{"compound": "MoTa2N3", "space_group": "P-6m2, #187", "method": "PBEsol", "volume [Å³ per atom]": 10.4}
{"compound": "HfSiO4", "space_group": "C2, #5", "lab value": "HfSiO4 (I41/amd): volume = 10.73 Å³/atom (diffraction)", "method": "PBEsol", "volume [Å³ per atom]": 23.3}
{"compound": "WTaN2", "space_group": "P3m1, #156", "system": "+2% uniaxial strain along [0001]", "method": "SCAN", "volume [Å³ per atom]": 12.2}
{"compound": "AuCu3-type In3Sc", "lab value": "volume = 22.18 Å³/atom (diffraction)", "method": "PET-OMAD-S (machine-learned potential)", "volume [Å³ per atom]": 22.0}